DFT results

With HSE06+D3, we obtain for rhombohedral CdCl2 (R-3m) a calculated least direct gap of 5.12 eV and a density of 4.16 g/cm³. In experiments on CdCl2 (R-3m), the band gap is 6.4 eV (single crystal, near-normal-incidence reflectance) and the density is 4.08 g/cm³.

With r²SCAN, we obtain for orthorhombic Na2Ag2O3 (Pmma) a density of 4.88 g/cm³ and a cohesive energy of 3.09 eV/atom.

Calculations on Ca4Sb3 (I-43d) (no spin) with r2SCAN+rVV10 yield a density of 4.17 g/cm³, a cohesive energy of 3.65 eV/atom and a states at Fermi level of 0.739 per eV per atom.

Calculations on rhombohedral Cs2AgH (R-3m) with r2SCAN+rVV10 yield a volume of 39.8 Å³ per atom.